First-principles data

Formula  Symmetry  Case  Functional  Remark  Result  measured
palladium nickel silicide PdNiSi$_{2}$  -  film, in (010) orientation,, approximately 12 Å thick, indexed in the ordered unit cell, with Pt on the outermost Pd sites  optB88-vdW  -  computed VBM–CBM gap 0.0 eV  -
NbIr$_{3}$ intermetallic  -  film, in (111) orientation,, ~9 Å thick, outermost Ir replaced by Co  DFT (PBEsol)  -  mean density of states in a window of roughly ±0.2 eV centred on E$_{F}$ 1.130 states/eV per atom; DOS spin polarization near E$_{F}$ -45.69 %; largest local magnetic moment (spin contribution) 1.274 Bohr magnetons  -
ScAu$_{2}$In intermetallic  Fm$\bar{3}$m  -  WC  -  mean density of states in a window of roughly ±0.2 eV centred on E$_{F}$ 0.459 states/eV per atom; avg. Fermi velocity v$_{F}$ 7.223 10⁵ m/s  -
B2 NiAl  Pm$\bar{3}$m  (110) face, 10.1-Å-thick slab  DFT (PBEsol)  -  E$_{surf}$ 1.8 J m-2  -
GeSiO$_{4}$  P2$_{1}$  -  SevenNet-0 (machine-learned potential)  -  volume per atom 15 Å³ per atom  -
Mg2Zn2S3Se  P3m1  (11-20) surface, 7.9 Å film  r2SCAN meta-GGA  -  mean nearest-neighbor separation 2.335 Å; z$_{max}$ − z$_{min}$ of the slab's atomic positions 6.416 Å; smallest interatomic separation 2.245 Å  -
Bi7Si  Pm-3m  -  RPBE  doubtful: it includes the strain energy of another functional's geometry  heat of formation 0.2 eV atom⁻¹  -
LiNbO3-type LiTaO$_{3}$  -  (11$\bar{2}$0) face, 5.1-Å-thick slab  DFT (PBE)  -  computed VBM–CBM gap 3.9 eV  bulk LiTaO3 (R3c): band gap 4.7 eV
Cu$_{4}$BiP$_{3}$S$_{4}$  Pm  -  DFT (PBE)  -  mean density of states in a window of roughly ±0.4 eV centred on E$_{F}$ 0.147 states/eV per atom  -
tungsten carbide W$_{6}$C$_{5}$  C2/m  (110) face, 13.1-Å-thick slab  r2SCAN meta-GGA  -  E$_{vac}$ − E$_{F}$ 4.2 eV  -
epsilon-HfH$_{2}$  I4/mmm  neutral interstitial N atom, 24-atom simulation cell  optB88-vdW  -  mean density of states in a window of roughly ±0.4 eV centred on E$_{F}$ 0.262 states/eV per atom  -
Cd$_{2}$SSe  P3m1  neutral Cd vacancy (next to 3 S and 1 Se), 36-atom host supercell, chemical potentials taken from the elemental phases  DFT (PBEsol)  -  defect formation energy 3.6 eV  -
Zr$_{3}$Si$_{3}$N$_{8}$  Pm  -  DFT (PBEsol)  -  static ε$_{r}$ 13  -
cubic LaOF  F$\bar{4}$3m  -  DFT (PBEsol)  doubtful: it includes the strain energy of another functional's geometry  heat of formation -3.8 eV atom⁻¹  LaOF (R-3m): formation enthalpy -1211 kJ/mol (powder, 298 K, oxide melt drop solution calorimetry)
spinel Hf$_{3}$N$_{4}$  -  -  DFT (PBEsol)  -  volume per atom 13 Å³ per atom  Hf3N4 (I-43d): volume 10.75 Å³/atom (diffraction)
Hf$_{2}$CN  Pmmn  (010) face, 6.9-Å-thick slab  DFT (PBE)  -  mean density of states in a window of roughly ±0.2 eV centred on E$_{F}$ 0.234 states/eV per atom  -
Cd$_{6}$S$_{3}$TeSe$_{2}$  P31m  (10$\bar{1}$0) face, 13.0-Å-thick slab  r2SCAN meta-GGA  -  computed VBM–CBM gap 1.7 eV  -
Y2Sc3N5  R-3m  neutral Sc vacancy (site 1 of 2), 30-atom cell, from the pure elements  DFT-LDA  -  defect formation energy 10.3 eV  -
lithium titanium oxide LiTiO$_{2}$  I4$_{1}$/amd  -  DFT (PBE)  -  heat of formation -2.6 eV atom⁻¹  -
TaNb5N6  P-62m  -  DFT (PBE)  -  wavenumber of the lowest-lying optical phonon at the Brillouin zone centre (negative if imaginary) 182.3 cm-1  -
FePtNi$_{2}$ intermetallic  Pmmm  (110) face, 8.3-Å-thick slab  DFT-LDA  -  E$_{surf}$ 2.2 J m-2  -
Al$_{3}$GaP$_{3}$As  Cm  -  DFT (PBE)  -  mean interatomic distance between aluminum and its 4 nearest neighbouring atoms 2.410 Å  -
ZnWO4  P2/c  (001) surface, 10.0 Å film  HSE06 hybrid DFT  -  electron affinity χ 4.2 eV  -
CuAu-ordered Ga$_{2}$PAs  -  neutral Ga vacancy, 32-atom simulation cell  DFT (PBEsol)  -  mean outward NN displacement Δr around the defect -0.262 Å; displacement d$_{max}$ of the most displaced host atom 0.386 Å  -
HfZrAl intermetallic  Ima2  Zr-site W, doped with 25% tungsten  r2SCAN meta-GGA  -  mean density of states in a window of roughly ±0.4 eV centred on E$_{F}$ 0.671 states/eV per atom  -
In4AlP3As2  P1  -  PET-OMAD-S (machine-learned potential)  -  volume per atom 25 Å³ per atom  -
rubidium copper telluride RbCuTe  P4/nmm  (100) face, 11.8-Å-thick slab  HSEsol  -  computed VBM–CBM gap 1.4 eV  -
RuAl2  I4/mmm  neutral H interstitial, 27-atom cell, Ru-rich  DFT (PBEsol)  doubtful: it includes the strain energy of another functional's geometry  defect formation energy 0.8 eV  -
As$_{2}$Se$_{3}$  C2/m  -  HSE06+D3(BJ)  -  computed VBM–CBM gap 0.9 eV  As2Se3 (amorphous): optical gap 1.75 eV (approximate)
gamma′-Ni3Al  Pm-3m  (111) surface, 6.1 Å film  r2SCAN meta-GGA  -  mean density of states in a window of roughly ±0.2 eV centred on E$_{F}$ 0.727 states/eV per atom; DOS spin polarization near E$_{F}$ -46.65 %; largest local magnetic moment (spin contribution) 0.450 Bohr magnetons  -
TaWSSe3  P3m1  V substituting for Ta, 1 in 4  r2SCAN+D3(BJ)-ATM  -  mean density of states in a window of roughly ±0.4 eV centred on E$_{F}$ 0.229 states/eV per atom; DOS spin polarization near E$_{F}$ 2.45 %; total magnetization of the cell 2.109 Bohr magnetons; largest local magnetic moment (spin contribution) 1.352 Bohr magnetons  -
cadmium manganese telluride Cd$_{3}$MnTe$_{4}$  Pmm2  Te-site Bi (next to 3 Cd and 1 Mn), substitution level 1/16  DFT-LDA  doubtful: it includes the strain energy of another functional's geometry  substitution energy E$_{sub}$ 1.7 eV  -